First-principles data

| compound | space group | case | experiment | method | remark | result |
|---|---|---|---|---|---|---|
| Al2CuAg | Pmm2 | - | - | PBE | - | electronic density of states near the Fermi level (within about 0.2 eV) 0.258 states/eV per atom; Fermi velocity averaged over the Fermi surface 8.482 10⁵ m/s; VRH shear modulus G 34.80 GPa; Hill-averaged Young's modulus 93.45 GPa; VRH Poisson's ratio 0.343; longitudinal sound velocity v_l (polycrystalline) 4.888 km s⁻¹ |
| HgPbSe2 | - | atomically thin sheet | - | PBEsol+D3 | doubtful | IP 5.76 eV |
| Zn2MgO3 | P3m1 | +1.5% equibiaxial strain in (0001), other strain components zero | Zn2MgO3 (alloy, P63mc): band gap = 3.99 eV (film, optical transmission) | HSE06@PBE | - | calculated VBM–CBM gap 2.86 eV |
| H3TeCCl3 | P21/c | +2% uniaxial strain parallel to [010] | unstrained H3TeCCl3 (P21/c): volume = 18.84 Å³/atom (diffraction) | r²SCAN+D3(BJ) | - | V/N 18.6 Å³/atom |
| B2 PdAl | - | -1.6% uniaxial strain parallel to [110] | - | PET-OMAD-S (machine-learned potential) | without LO-TO splitting | highest phonon wavenumber at q = 0 (without LO–TO splitting) 247 1/cm |
| ordered NbAs0.5P0.5 | Cm | +1% uniaxial strain parallel to [100] | - | PBE | - | cell parameter a 12.19 Å; length of lattice vector b 3.389 Å; unit cell dimension c 6.829 Å; volumetric mass density 7.159 g/cc; mean nearest-neighbour (NN) spacing 2.564 Å; shortest bond length from Nb to its first coordination sphere 2.534 Å |
| InAlN2 | P3m1 | P3m1 order with 38% unlike pairs | - | PBE | - | V/N 13.3 Å³/atom |
| ordered AlSe0.75S0.25 | P3m1 | - | - | PBE+D3(BJ) | - | lowest zone-center optical phonon frequency (negative if imaginary) 21.93 1/cm; ⟨ε_∞⟩ 6.545; polarization-averaged long-wavelength refractive index 2.558; birefringence Δn (n_e − n_o) -0.324 |
| Fe2WB3 | Amm2 | - | - | PBE | - | V/N 9.0 Å³/atom |
| Zr2Cr2Mg2O9 | P-3c1 | - | - | PBE+U | - | largest atomic spin magnetic moment 2.920 μ_B |
| FeCdMg2O4 | P4/mmm | under 5 GPa pressure | - | PBEsol | - | magnetic moment per atom 0.37 μ_B/atom |
| MgGeP2 | I-42d | on the lattice of MgSiP2 | - | PBE | doubtful | ⟨ε_∞⟩ 9.279; polarization-averaged long-wavelength refractive index 3.046 |
| ordered Cd0.875Zn0.125Se | P3m1 | - | - | PBEsol | without LO-TO splitting | highest phonon wavenumber at q = 0 (without LO–TO splitting) 220 1/cm |
| C14 Laves phase TiFe2 | P63/mmc | - | ordered moment = 1.4 μB (for Fe, the largest, on the 6h site, at 4 K) | SCAN | doubtful | electronic density of states near the Fermi level (within about 0.4 eV) 0.682 states/eV per atom; near-E_F spin polarization -19.64 %; largest atomic spin magnetic moment 2.365 μ_B |
| GaAlIn2Sb3As | Amm2 | - | - | PBEsol | - | VRH shear modulus G 25.28 GPa; Hill-averaged Young's modulus 64.86 GPa; VRH Poisson's ratio 0.283; Vickers hardness predicted by an empirical model 3.817 GPa; longitudinal sound velocity v_l (polycrystalline) 3.970 km s⁻¹; polycrystalline transverse sound velocity 2.183 km s⁻¹ |
| PNbC2 | P63mc | under 1 GPa pressure | - | LDA | - | electronic density of states near the Fermi level (within about 0.2 eV) 0.549 states/eV per atom |
| Mo2N | R-3m | - | Mo2N (phase not stated): formation enthalpy = -19.5 kcal/mol (298.15 K, combustion calorimetry) | r²SCAN+D3(BJ) | doubtful | formation enthalpy -0.36 eV/atom |
| HfMnO3 | R3c | under biaxial strain of +0.75% in the (0001) plane | - | PBE | - | CBM effective mass 0.92 m_0 |
| GaGe2SbS5 | - | sheet | - | HSE06 | - | calculated VBM–CBM gap 1.00 eV |
| L12 scandium trialuminide | Pm-3m | - | Poisson's ratio = 0.22 (L1_2, 298 K) | PBE | - | VRH Poisson's ratio 0.185; longitudinal sound velocity v_l (polycrystalline) 7.670 km s⁻¹; polycrystalline transverse sound velocity 4.768 km s⁻¹; Debye temperature (elastic) 605.4 K |
| CoTi | Pm-3m | under biaxial strain of -3% in the (001) plane | - | PBEsol | not the ground state; doubtful | strain energy per atom 8.586 meV atom⁻¹ |
| ZrReS4 | P-6m2 | +1% biaxial strain in the (0001) plane | - | PBE+D3(BJ) | - | electronic density of states near the Fermi level (within about 0.2 eV) 0.576 states/eV per atom; strain energy per atom 2.514 meV atom⁻¹; average in-plane stress (tensile positive) 2.280 GPa |
| Nb | Im-3m | - | shear modulus = 37.5 GPa (bcc, polycrystal, 298 K), Young's modulus = 103 GPa, C11 = 246.5 GPa (bcc, single crystal, 300 K), C12 = 134.5 GPa (bcc), C44 = 28.73 GPa (bcc, single crystal, 300 K, adiabatic) | PET-OMAD-S (machine-learned potential) | - | VRH shear modulus G 22.19 GPa; Hill-averaged Young's modulus 63.39 GPa; elastic stiffness constant C11 196.3 GPa; elastic stiffness constant C12 123.0 GPa; elastic stiffness constant C44 15.66 GPa |
| Nb2TaN3 | P-6m2 | - | - | PBEsol | - | V/N 10.6 Å³/atom |
| NbBiNa2O6 | R3 | same cell size and shape as Na2TaNbO6 | - | r²SCAN+rVV10 | - | CBM effective mass 0.50 m_0 |
| tetragonal barium titanate | - | under 4 GPa pressure | BaTiO3 (P4mm) at ambient pressure: volume = 12.86 Å³/atom (diffraction) | rigid-ion Morse (force field) | doubtful | V/N 12.5 Å³/atom |
| ZnSnMg4O6 | P2/m | under 4 GPa pressure | - | PBEsol | - | V/N 10.3 Å³/atom |
| tungsten triselenide | P21/c | - | - | r²SCAN | doubtful: it includes the strain energy of another functional's geometry | formation enthalpy -0.09 eV/atom |
| In4Pt | Im-3m | - | - | SevenNet-0 (machine-learned potential) | - | VRH shear modulus G 8.18 GPa; Hill-averaged Young's modulus 23.59 GPa; elastic stiffness constant C11 79.30 GPa; elastic stiffness constant C12 62.97 GPa; elastic stiffness constant C44 8.19 GPa; VRH Poisson's ratio 0.443 |
| wurtzite indium antimonide | - | under biaxial strain of +2% in the (0001) plane | unstrained InSb (F-43m): volume = 34.12 Å³/atom (diffraction) | r²SCAN | - | V/N 36.3 Å³/atom |
| CaVAsO6 | Cm | +1% biaxial strain in the (001) plane, other dimensions held | - | r²SCAN | - | mean nearest-neighbour (NN) spacing 1.767 Å; shortest bond length from O to its first coordination sphere 1.625 Å; longest O bond length in the first coordination shell 1.967 Å |
| rock-salt yttrium nitride | Fm-3m | - | band gap = 1.5 eV | r²SCAN+rVV10 | - | calculated VBM–CBM gap 0.56 eV |